crystal	symmetry	case	functional	remark	mean atomic volume [Å³ per atom]	experiment
SiC	P3m1	-	DFT (r2SCAN)	-	10.3	SiC (24-layer polytype, R3m): volume = 10.37 Å³/atom (diffraction)
NaLaHf2O6	P4/mmm	-	DFT (r2SCAN)	-	13.5	-
Pt2PdTeSe5	Cm	-	DFT (r2SCAN)	doubtful: it relaxed to a cell whose proportions differ from the given one's by over 8%	22.1	-
WPO4	Cmcm	P = 15 GPa	N12	doubtful: the cells may be in different spin or electronic states, so their differences needn't come from the stated change	9.8	-
CoIn2SiO6	R3	-	DFT (r2SCAN)	-	10.6	-
Ag3InAl2Se6	I-4	at 6 GPa	DFT-PBEsol	-	23.1	-
Sn2HgZn2Te5	R3m	-	DFT-PBEsol	-	34.3	-
BiAsSe2Te	R-3m	-	HSE06+D3	-	27.4	-
Ti4CoO8	C2/m	-	DFT-PBEsol	-	10.7	-
La2Co2Pb	R-3m	-	hybrid DFT (HSE06)	-	30.0	-
UPdSn	P63/mmc	-	PET-OMat-S (machine-learned potential)	-	20.9	-
SnGe3Te4	Pmmm	-	MACE-MPA-0 (machine-learned potential)	-	28.5	-
MoWZr2S8	P3m1	-	r2SCAN+D3(BJ)	-	20.1	-
TaTiCo6	Pmm2	+1% biaxial strain in the (001) plane	EAM (force field)	-	12.5	-
Mn5Fe	Cm	+1.6% biaxial strain in the (100) plane	DFT-PBEsol	-	10.4	-
LaCu5	F-43m	-	PET-MAD-S 1.6 (machine-learned potential)	-	15.2	-
Sc5GaN6	C2/m	+2% biaxial strain in the (001) plane	DFT-PBEsol	-	11.3	-
GeSnO3	R3m	-	MACE-MPA-0 (machine-learned potential)	-	14.4	-
Ru7Al3	C2/m	at 2 GPa	DFT-PBEsol	-	13.3	-
Zr2WMo	P4mm	-	BEEF-vdW	-	19.2	-
ZnCdHg4S2Se4	Cm	biaxially strained by +1.5% in the (100) plane	DFT-PBEsol	-	26.8	-
Ag7Ni2	Fmmm	-	PET-OMat-S (machine-learned potential)	-	16.2	-
Co3Al5	Cmmm	-	DFT-PBEsol	-	12.2	-
AgHg2GaSe3S	Cm	-	DFT-PBEsol	-	25.7	-